DFT results

1. Hf₂Ni₂Al in P4/mbm, -0.8% biaxial strain in the (001) plane: PET-MAD-S 1.6 (machine-learned potential) strain energy 1.169 meV/atom, mean biaxial stress (tension positive) -1.494 GPa
2. CoPt3SiGe3 in Pm, on the lattice of CoNi3SiGe3: LDA calculated band-gap energy 0.0 eV
3. CuAuTe in Cmcm: PBE enthalpy of formation 0.0 eV atom⁻¹
4. cubic K2ReBr6 in Fm-3m: SevenNet-l3i5 (machine-learned potential) (remark: not the ground state) volume 34 Å^3/atom; vs experimental value: volume = 31.65 Å³/atom (diffraction)
5. zinc-blende AlP in F-43m, +2.25% biaxial strain in the (001) plane, other dimensions held: PET-OMAD-S (machine-learned potential) (remark: without LO-TO splitting) highest-frequency Γ mode without LO–TO splitting 410 1/cm; vs experimental value: unstrained AlP (zincblende, F-43m): zone-centre TO phonon = 54.5 meV
6. HfZr5C3N3 in Cm, on the lattice of HfTi5C3N3: r2SCAN density of states within about 0.4 eV of the Fermi energy 0.193 states/eV per atom
7. BaMgSe₂ in R-3m, at 6 GPa: MACE-MPA-0 (machine-learned potential) (remark: without LO-TO splitting) highest-frequency Γ mode without LO–TO splitting 256 1/cm
8. TiNbO₄ in Cmmm: PBE density of states within about 0.2 eV of the Fermi energy 0.607 states/eV per atom
9. SnSi₂C₃ in P3m1: PBEsol effective mass of electrons 0.31 m_e
10. SnSi₃Ge₄ in Amm2, +2.4% shear strain between [100] and [001]: GFN1-xTB (tight binding) strain energy 1.541 meV/atom, stress in shear 0.859 GPa
11. Ta₄Co₇Cu in C2/m: PBEsol enthalpy of formation -0.2 eV atom⁻¹
12. GaAlAsSb in Pmm2: SevenNet-0 (machine-learned potential) (remark: without LO-TO splitting) highest-frequency Γ mode without LO–TO splitting 302 1/cm
13. CaNTe3 in R-3: r2SCAN+D3(BJ)-ATM (remark: doubtful: it includes the strain energy of another functional's geometry) enthalpy of formation -0.2 eV atom⁻¹
14. LiHTa2O6 in R3, at 5 GPa: MACE-MPA-0 (machine-learned potential) volume 10 Å^3/atom
15. Li2Ce in Fd-3m: SevenNet-l3i5 (machine-learned potential) volume 24 Å^3/atom
16. Ti3ReS8 in P-6m2, on the lattice of Mo3ReS8: optB86b-vdW (remark: doubtful) density of states within about 0.4 eV of the Fermi energy 0.430 states/eV per atom
17. Sc₂InAl₃N₆ in Cm, -4.5% biaxial strain in the (001) plane: r2SCAN calculated band-gap energy 2.3 eV
18. K₂PO₃F in Pnma, +2.4% uniaxial strain along [100], other dimensions held: r2SCAN (remark: doubtful) reciprocal of the direction-averaged inverse hole effective mass 3.572 m_e
19. CoCuRh₄O₈ in F-43m, -2.25% uniaxial strain along [001]: PBEsol largest local magnetic moment (spin contribution) 2.383 μ_B, strain energy 1.741 meV/atom, applied uniaxial stress (σ > 0 for tension) -2.265 GPa
20. WMoO₆ in Cmm2, +3% uniaxial strain along [001]: PBE (remark: doubtful) reciprocal of the direction-averaged inverse hole effective mass 1.612 m_e
21. NiTa₂O₆ in P4₂/mnm, no spin: LDA (VWN) (remark: doubtful: it includes the strain energy of another functional's geometry) relative energy E_rel (FM-initialized state taken as zero) 512.6 meV per Ni atom
22. Ti₃V₃GeSi₂ in P-6: PBEsol density of states within about 0.2 eV of the Fermi energy 1.062 states/eV per atom, near-EF spin polarization 27.04 %, largest local magnetic moment (spin contribution) 0.420 μ_B
23. Sn₃ZrSe₆Te₂ in Pm: LDA density of states within about 0.4 eV of the Fermi energy 0.331 states/eV per atom
24. Co2Ni5Al7 in P2/m, +1.2% biaxial strain in the (010) plane: MEAM (force field) volume 12 Å^3/atom